Calculated properties

Calculations on hexagonal La3CuSnSe7 in P6_3 (-1% equibiaxial strain in (0001)) with r2SCAN meta-GGA yield a unit-cell edge length a of 10.66 Å, a length of lattice vector c of 6.479 Å, a density ρ of 6.000 g cm⁻³, an average nearest-neighbour interatomic distance of 2.579 Å, a shortest center-to-vertex distance in the Cu coordination polyhedron of 2.366 Å and a longest Cu bond length in the first coordination shell of 2.366 Å. In experiments on unstrained La3CuSnSe7 (hexagonal, P63), a = 10.721, c = 6.277 Å and the density is 6.1208 g/cm³ (calculated from X-ray cell).
Calculations on Hf$_{3}$ZrO$_{8}$ in P-4m2 with r2SCAN meta-GGA yield a unit-cell edge length a of 3.571 Å, a length of lattice vector c of 10.37 Å, a density ρ of 9.472 g cm⁻³ and an average nearest-neighbour interatomic distance of 2.058 Å.
With r2SCAN meta-GGA, we obtain for rocksalt HfN a unit-cell edge length a of 4.511 Å, a density ρ of 13.93 g cm⁻³ and an average nearest-neighbour interatomic distance of 2.256 Å. In experiments on it, a = 4.524 Å (B1 (NaCl)) and the density is 13840 kg/m³.
Calculations on C11b Cr$_{2}$Al in I4/mmm (external pressure of 2 GPa) with r2SCAN meta-GGA yield a unit-cell edge length a of 2.921 Å, a length of lattice vector c of 8.601 Å, a density ρ of 5.928 g cm⁻³, an average nearest-neighbour interatomic distance of 2.436 Å, a shortest center-to-vertex distance in the Cr coordination polyhedron of 2.351 Å and a longest Cr bond length in the first coordination shell of 2.351 Å. In the lab, Cr2Al (I4/mmm) at ambient pressure shows a density of 5.633 g/cm³ (X-ray). In the lab, Cr2Al (MoSi2 type, I4/mmm) at ambient pressure shows a = 3.01 Å.
Calculations on B5PAs3Sb in R3m (-0.5% biaxial strain in the (0001) plane) with r2SCAN meta-GGA yield a unit-cell edge length a of 3.404 Å, a length of lattice vector c of 41.99 Å, a density ρ of 5.103 g cm⁻³, an average nearest-neighbour interatomic distance of 2.051 Å, a shortest center-to-vertex distance in the P coordination polyhedron of 1.952 Å and a longest P bond length in the first coordination shell of 2.060 Å.
Calculations on In$_{2}$SeS in Cm with r2SCAN+D3(BJ) yield a unit-cell edge length a of 11.61 Å, a unit-cell parameter b of 4.024 Å, a density ρ of 5.566 g cm⁻³, an average nearest-neighbour interatomic distance of 2.591 Å and a β (conventional cell) of 110.4 degrees.
Calculations on BiInSb$_{2}$Te$_{6}$ in C2 (Imm2 chemical order, 67% hetero-pairs) with DFT (PBEsol) yield a unit-cell edge length a of 7.584 Å, a unit-cell parameter b of 22.51 Å, a length of lattice vector c of 4.420 Å, a density ρ of 7.114 g cm⁻³ and an average nearest-neighbour interatomic distance of 3.088 Å.
With r2SCAN+D3(BJ), we obtain for Hf$_{2}$Sn$_{3}$Se$_{10}$ in C2/m a unit-cell edge length a of 14.03 Å, a unit-cell parameter b of 3.786 Å, a length of lattice vector c of 14.75 Å, a density ρ of 6.373 g cm⁻³, an average nearest-neighbour interatomic distance of 2.683 Å and a β (conventional cell) of 92.02 degrees.
With HSE06 hybrid DFT, we obtain for pyrite-type GeN2 in Pa-3 (-2% uniaxial strain along [111]) a unit-cell edge length a of 4.635 Å, a density ρ of 6.718 g cm⁻³, an average nearest-neighbour interatomic distance of 1.621 Å, a shortest center-to-vertex distance in the Ge coordination polyhedron of 1.984 Å, a longest Ge bond length in the first coordination shell of 1.998 Å and a mean ε$_{trans}$ of 0.284 %. In the lab, unstrained GeN2 (Pa-3) shows a = 4.67 Å.
Calculations on B2ClBr5 in Pm with HSE06+D3 yield a unit-cell edge length a of 6.584 Å, a length of lattice vector c of 6.608 Å, a density ρ of 2.789 g cm⁻³, an average nearest-neighbour interatomic distance of 1.853 Å, a β (conventional cell) of 119.7 degrees and a shortest center-to-vertex distance in the B coordination polyhedron of 1.728 Å.
Calculations on AgAl$_{4}$ in R-3m with r2SCAN meta-GGA yield a unit-cell edge length a of 2.864 Å, a length of lattice vector c of 34.14 Å, a density ρ of 4.432 g cm⁻³ and an average nearest-neighbour interatomic distance of 2.809 Å.
With r2SCAN meta-GGA, we obtain for InVO$_{4}$-V (+1.6% isotropic strain within the (001) plane) a unit-cell edge length a of 4.821 Å, a unit-cell parameter b of 5.726 Å, a length of lattice vector c of 4.885 Å, a density ρ of 5.662 g cm⁻³, an average nearest-neighbour interatomic distance of 1.843 Å and a shortest center-to-vertex distance in the O coordination polyhedron of 1.750 Å. In the lab, unstrained InVO4 (phase not stated) shows a density of 4.61 g/cm³ (crystalline phase).
With r2SCAN meta-GGA, we obtain for ScRuZn$_{5}$ in P4/mmm a unit-cell edge length a of 4.340 Å, a length of lattice vector c of 6.171 Å, a density ρ of 6.757 g cm⁻³, an average nearest-neighbour interatomic distance of 2.607 Å, a shortest center-to-vertex distance in the Sc coordination polyhedron of 2.818 Å and a longest Sc bond length in the first coordination shell of 3.086 Å.
With r2SCAN meta-GGA, we obtain for FeCo3Ni4 in Immm (-0.8% biaxial strain in the (100) plane) a unit-cell edge length a of 3.520 Å, a unit-cell parameter b of 3.529 Å, a length of lattice vector c of 13.79 Å, a density ρ of 9.063 g cm⁻³, an average nearest-neighbour interatomic distance of 2.448 Å and a shortest center-to-vertex distance in the Co coordination polyhedron of 2.458 Å.
With r2SCAN meta-GGA, we obtain for Y$_{3}$Cu$_{4}$Ge$_{4}$ in Immm (under uniaxial strain of +3% in the [001] direction) a unit-cell edge length a of 4.168 Å, a unit-cell parameter b of 6.581 Å, a length of lattice vector c of 14.29 Å, a density ρ of 6.874 g cm⁻³, an average nearest-neighbour interatomic distance of 2.622 Å and a shortest center-to-vertex distance in the Cu coordination polyhedron of 2.480 Å.
With r2SCAN meta-GGA, we obtain for MoRu$_{5}$ in Cmmm (+1% isotropic strain within the (001) plane) a unit-cell edge length a of 3.850 Å, a unit-cell parameter b of 11.63 Å, a length of lattice vector c of 3.769 Å, a density ρ of 11.84 g cm⁻³, an average nearest-neighbour interatomic distance of 2.676 Å and a shortest center-to-vertex distance in the Ru coordination polyhedron of 2.667 Å.
Calculations on Ta4MoSSe9 in R3m with r2SCAN+rVV10 yield a unit-cell edge length a of 3.413 Å, a length of lattice vector c of 96.30 Å, a density ρ of 8.013 g cm⁻³ and an average nearest-neighbour interatomic distance of 2.564 Å.
With r2SCAN meta-GGA, we obtain for Y2Pt4ZnGa3 in P-4m2 a unit-cell edge length a of 4.069 Å, a length of lattice vector c of 10.99 Å, a density ρ of 11.25 g cm⁻³, an average nearest-neighbour interatomic distance of 2.615 Å, a shortest center-to-vertex distance in the Y coordination polyhedron of 3.090 Å and a longest Y bond length in the first coordination shell of 3.454 Å.
Calculations on Ta4ZnGaC2 in P-6m2 with r2SCAN meta-GGA yield a unit-cell edge length a of 3.114 Å, a length of lattice vector c of 13.59 Å, a density ρ of 12.85 g cm⁻³ and an average nearest-neighbour interatomic distance of 2.332 Å.
With r2SCAN meta-GGA, we obtain for AuCu$_{3}$Sn$_{4}$ in P-3m1 (under uniaxial strain of -0.5% in the [11-20] direction) a unit-cell edge length a of 4.203 Å, a length of lattice vector c of 10.31 Å, a density ρ of 9.120 g cm⁻³, an average nearest-neighbour interatomic distance of 2.620 Å, a shortest center-to-vertex distance in the Sn coordination polyhedron of 2.700 Å and a longest Sn bond length in the first coordination shell of 2.835 Å.
Calculations on MnFe$_{2}$Pd$_{2}$Ni$_{7}$ in Pmm2 with DFT (PBEsol) yield a unit-cell edge length a of 3.582 Å, a unit-cell parameter b of 3.596 Å, a length of lattice vector c of 10.71 Å, a density ρ of 9.519 g cm⁻³, an average nearest-neighbour interatomic distance of 2.491 Å and a shortest center-to-vertex distance in the Pd coordination polyhedron of 2.538 Å.
With DFT (PBEsol), we obtain for CoPt6Fe5 in Cmmm a unit-cell edge length a of 3.787 Å, a unit-cell parameter b of 11.39 Å, a length of lattice vector c of 7.418 Å, a density ρ of 15.66 g cm⁻³, an average nearest-neighbour interatomic distance of 2.638 Å and a shortest center-to-vertex distance in the Co coordination polyhedron of 2.640 Å.
With r2SCAN meta-GGA, we obtain for Mg$_{2}$Zr$_{2}$Mn in I4/mmm a unit-cell edge length a of 3.116 Å, a length of lattice vector c of 20.99 Å, a density ρ of 4.661 g cm⁻³, an average nearest-neighbour interatomic distance of 2.868 Å, a shortest center-to-vertex distance in the Zr coordination polyhedron of 2.703 Å and a longest Zr bond length in the first coordination shell of 2.703 Å.
With HSE06+D3, we obtain for In$_{2}$Ga$_{4}$Te$_{5}$Se in Cm (+3% isotropic strain within the (010) plane) a unit-cell edge length a of 18.40 Å, a unit-cell parameter b of 4.077 Å, a length of lattice vector c of 10.99 Å, a density ρ of 5.090 g cm⁻³, an average nearest-neighbour interatomic distance of 2.622 Å and a shortest center-to-vertex distance in the Se coordination polyhedron of 2.462 Å.